Computed values

Compound  Symmetry  Case  Method  Remark  Result  observed
kotulskite (PdTe)  P63/mmc, No. 194  -  r2SCAN meta-GGA  -  density of states N(E) averaged over approximately EF ± 0.2 eV 0.517 states/eV per atom; Fermi-surface average of vF 5.780 10⁵ m/s; shear modulus (VRH average) 19.19 GPa; modulus of elasticity (Hill average) 54.28 GPa; stiffness matrix element C11 137.6 GPa; stiffness matrix element C12 104.9 GPa  -
GaZnV  P63/mmc, No. 194  under 3 GPa  r2SCAN meta-GGA  -  net magnetic moment μ 0.51 μB per atom  -
SiO2  I41/amd, No. 141  -  CHGNet 0.3.0 (machine-learned potential)  -  volume 8.7 A^3/atom  SiO2 (P3221): volume 12.55 Å³/atom (diffraction)
D022 VNi3  I4/mmm  -  DFT (PBEsol)  -  volume 10.8 A^3/atom  volume 11.31 Å³/atom (diffraction)
Gd3SnS  Pm-3m  -  MACE-MPA-0 (machine-learned potential)  without LO-TO splitting  highest-frequency Γ mode without LO–TO splitting 335 cm-1  -
CdHgZn2Te4  Pm  Pm order with 46% unlike pairs  DFT (PBEsol)  -  calculated VBM–CBM gap 0.42 eV  -
Zn4CdSe3Te2  Cm, No. 8  -0.8% (001) biaxial strain  DFT (PBEsol)  -  calculated VBM–CBM gap 0.68 eV  -
MnLiSb  P4/nmm, No. 129  -  WC  not the ground state; doubtful: it includes the strain energy of another functional's geometry  formation energy per atom -0.01 eV atom⁻¹  -
PbIn4Ge3Te4  Pm, No. 6  -  r²SCAN+D3(BJ)  -  formation energy per atom -0.24 eV atom⁻¹  -
SnAl2ZnN4  I-42m, No. 121  -  DFT-LDA  -  hole eff. mass (directional harmonic avg.) 0.465 m_e  -
ordered VS0.5Se1.5  Pmn21, No. 31  +3% (001) biaxial strain  HSE06 hybrid DFT  -  calculated VBM–CBM gap 0.00 eV  -
CrCo2PdN  P4/mmm  +2.4% uniaxial strain along [001], other dimensions held  r2SCAN meta-GGA  -  mean NN distance 2.078 Å  -
Cu2Co5Ru  Immm, No. 71  +3% shear deformation between [001] and [100]  r2SCAN meta-GGA  -  net magnetic moment μ 1.35 μB per atom  -
ordered Hg0.25Zn0.75S  P3m1, No. 156  +1% (0001) biaxial strain  evGW0@r²SCAN  -  calculated VBM–CBM gap 2.06 eV  -
GaMnCuS3  P1, No. 1  udud magnetic order  r2SCAN meta-GGA  -  net magnetic moment μ 0.00 μB per atom  -
BiSnInAu3  R3, No. 146  -  HSE06 hybrid DFT  doubtful: it includes the strain energy of another functional's geometry  formation energy per atom -0.04 eV atom⁻¹  -